Simulation summary

| Crystal | Space group | Case | measured | Theory | Remark | Result |
|---|---|---|---|---|---|---|
| LiAsF6 | C2/m | - | - | r2SCAN meta-GGA | - | cell volume per atom 12 Å³ per atom |
| Na₂CsNbO₄ | #121 | - | - | DFT (PBEsol) | - | ΔEf -2.2 eV/atom |
| ditantalum silicide | #140 | [100] axis strained uniaxially by +2.4% | - | HSE06 hybrid DFT | without LO-TO splitting | highest optical phonon frequency at Γ 447 cm^-1 |
| InGa2TeSe2 | P3m1 | +2.4% biaxial strain in the (0001) plane | - | HSE06+D3(BJ) | - | calculated Eg (direct) 0.459 eV; strain energy 9.371 meV atom⁻¹; average in-plane stress (tensile positive) 2.244 GPa |
| AlIn₃Sb₂Bi₂ | #42 | - | - | DFT (PBEsol) | - | arithmetic mean of the Voigt and Reuss shear moduli 18.23 GPa; Hill Young's modulus EH 47.65 GPa; Γ-point frequency of the computational cell's topmost phonon branch 280.2 cm^-1; enthalpy of mixing ΔH_mix from the P4̄m2 end members In₂SbBi and Al₂SbBi 2.572 meV atom⁻¹; Voigt-Reuss-Hill Poisson ratio ν_VRH 0.307; longitudinal wave velocity of the polycrystalline aggregate 3.254 km s⁻¹ |
| GaAlN₂ | #166 | under 16 GPa | - | DFT-LDA | - | cell volume per atom 8 Å³ per atom |
| chalcopyrite copper indium sulfide | - | - | thermal conductivity = 0.037 W/(cm K) (chalcopyrite) | PET-MAD-S 1.6 (machine-learned potential) | - | average lattice thermal conductivity at 300 K 6.682 W/m-K; lattice thermal conductivity perpendicular to the c axis at 300 K 6.488 W/m-K; c-axis lattice thermal conductivity at 300 K 7.069 W/m-K; lattice thermal conductivity (κxx + κyy + κzz)/3 at 300 K with one isotope per element 6.700 W/m-K |
| TiWSeTe₃ | #156 | - | - | r2SCAN+rVV10 | - | mass density 7.586 g/cm^3; average distance from each atom to its closest neighbor 2.688 Å; unit cell dimension a 3.561 Å; unit-cell edge length c 13.82 Å; W-site bond length averaged over the 6 nearest neighbours 2.658 Å |
| Ge₇C | #8 | with the lattice vectors of Si₇C | - | rVV10 | - | calculated VBM–CBM gap 0.0 eV |
| MgCd₂Hg₂S₅ | #160 | - | - | DFT (PBEsol) | - | calculated Eg (direct) 0.415 eV |
| lithium orthotantalate | #121 | - | Li3TaO4 (alloy, Fm-3m): smallest direct gap = 4.95 eV (diffuse reflectance) | r2SCAN meta-GGA | - | calculated Eg (direct) 6.304 eV |
| Ti3NbC2N2 | Cmmm | - | - | MACE-MPA-0 (machine-learned potential) | - | cell volume per atom 10 Å³ per atom |
| BaSnS3 | R-3c | - | - | r2SCANh | - | calculated Eg (direct) 0.955 eV |
| NiPd₂In₃ | #164 | - | - | HSE12s | - | lowest zone-center optical phonon frequency (negative if imaginary) 65.46 cm^-1 |
| Y₄Te₃SeF₄ | #8 | - | - | r2SCAN meta-GGA | - | harmonic average of the effective mass of holes over crystal directions 0.344 m0; Γ-point frequency of the computational cell's topmost phonon branch 422.8 cm^-1; enthalpy of mixing ΔH_mix from the R3̄m end members YSeF and YTeF 6.327 meV atom⁻¹ |
| Mg₂Zn₂S₃Se | #156 | - | - | HSE06 hybrid DFT | without LO-TO splitting | highest optical phonon frequency at Γ 387 cm^-1 |
| CsNaMg₂AsP | #44 | - | - | DFT (PBEsol) | - | incompressibility 22 GPa |
| Tl2Au2Se3S | Amm2 | +2.4% uniaxial strain along [010], other dimensions held | - | DFT (PBEsol) | - | D(E) averaged from about 0.2 eV below to about 0.2 eV above EF 0.105 states/eV per atom; strain energy 1.513 meV atom⁻¹; σ (uniaxial, tension positive) 0.778 GPa |
| Mg₃Sn₃S₂Se₄ | #164 | - | - | DFT (PBEsol) | - | lowest zone-center optical phonon frequency (negative if imaginary) 43.08 cm^-1 |
| ScHfZn4 | P4/mmm | - | - | PET-MAD-S 1.6 (machine-learned potential) | - | arithmetic mean of the Voigt and Reuss shear moduli 46.63 GPa; Hill Young's modulus EH 118.8 GPa; elastic stiffness coefficient c11 123.7 GPa; elastic stiffness coefficient c12 72.86 GPa; elastic stiffness coefficient c13 62.59 GPa; elastic stiffness coefficient c33 142.6 GPa |
| NaYSeTe | #24 | -1.6% (001) biaxial strain | - | DFT (PBEsol) | doubtful: it relaxed to a cell whose proportions differ from the given one's by over 8%; without LO-TO splitting | highest optical phonon frequency at Γ 235 cm^-1 |
| In₃AlSe₆ | #146 | +1.5% (0001) biaxial strain | - | SevenNet-0 (machine-learned potential) | - | strain energy 3.368 meV atom⁻¹; average in-plane stress (tensile positive) 1.429 GPa |
| B2 YAl | - | - | - | BEEF-vdW | - | D(E) averaged from about 0.4 eV below to about 0.4 eV above EF 0.443 states/eV per atom |
| In₂Ga₄AsP₃BiSb | #5 | - | - | HISS | doubtful | calculated VBM–CBM gap 0.7 eV |
| Pb₄SSe₂Te | #160 | under 2 GPa | - | DFT (PBEsol) | - | lowest zone-center optical phonon frequency (negative if imaginary) 41.45 cm^-1 |
| In₂NAs | #156 | (101̄0) in-plane biaxial strain of +3%, no out-of-plane cell relaxation | - | DFT-LDA | - | D(E) averaged from about 0.2 eV below to about 0.2 eV above EF 0.210 states/eV per atom; ⟨vF⟩ 3.363 10⁵ m/s; strain energy 21.18 meV atom⁻¹; average in-plane stress (tensile positive) 4.980 GPa |
| strontium telluride | #194 | - | - | HSE06 hybrid DFT | - | cell volume per atom 38 Å³ per atom |
| Ni2In-type dicobalt germanide | - | - | - | HSE06 hybrid DFT | - | lowest zone-center optical phonon frequency (negative if imaginary) 83.09 cm^-1 |
| Ag₂Au | #139 | with the lattice vectors of Pd₂Au | - | DFT (PBEsol) | - | D(E) averaged from about 0.2 eV below to about 0.2 eV above EF 0.267 states/eV per atom; ⟨vF⟩ 11.90 10⁵ m/s |
| CsKGa₂S₄ | #97 | - | - | HSE06 hybrid DFT | doubtful: it includes the strain energy of another functional's geometry | enthalpy of mixing ΔH_mix from the I4/mcm end members KGaS₂ and CsGaS₂ 6.693 meV atom⁻¹ |
| RbAg₂RhF₆ | #148 | - | - | sX-LDA | - | calculated VBM–CBM gap 4.1 eV |
| Sc₂SSe₂ | #71 | - | - | mBJ | - | conduction-band effective mass 0.57 m0 |